{"formula": "tetragonal SrTiO3", "sg": "I4/mcm", "case": "-1% uniaxial strain along [100]", "measured": "unstrained SrTiO3 (perovskite, I4/mcm): band gap 3.26 eV (single crystal, 3 K, optical absorption)", "xc": "TASK", "calculated minimum direct energy gap [eV]": 2.737}
{"formula": "tellurium disulfide (TeS2)", "sg": "No. 164", "xc": "GW (G₀W₀@HSE06)", "calculated minimum direct energy gap [eV]": 1.008}